ordered Zr1.5Hf1.5N4 (Imm2) by GGA-PBE → volume 13.6 Å³/atom
Cs2AlGaS4 (C2), (001)-plane biaxial strain: +1.2% by GGA-PBEsol → volume 30.7 Å³/atom
Ba2TiVO6 (P4/mmm), [001] axis strained uniaxially by +1% by SevenNet-0 (machine-learned potential) → volume 13.0 Å³/atom
CsSrGa4H4 (P2/m) by GGA-PBEsol → volume 18.0 Å³/atom
TiTa3NbC5 (Imm2), [001] axis strained uniaxially by +1.5% by GGA-PBE → volume 11.1 Å³/atom
CsNiZrF7 (Cmcm) by PBE+U → volume 15.7 Å³/atom
LaYAl2O6 (I-42m) by GGA-PBEsol → volume 10.4 Å³/atom
ordered Na0.5Li0.5S (P63/mmc), (0001)-plane biaxial strain: +3% by GGA-PBEsol → volume 20.0 Å³/atom
Co2RuSi (Fm-3m) by LDA → volume 11.2 Å³/atom
elemental sulfur (S) (Pm-3m) by r2SCAN+rVV10 → volume 16.8 Å³/atom; vs measured: S (Fddd): volume = 25.78 Å³/atom (diffraction)
TaNbO5 (P21/m), [010] axis strained uniaxially by -2.4% by GGA-PBE → volume 13.9 Å³/atom
Janus SnSSe by PBE+D3(BJ) → volume 24.0 Å³/atom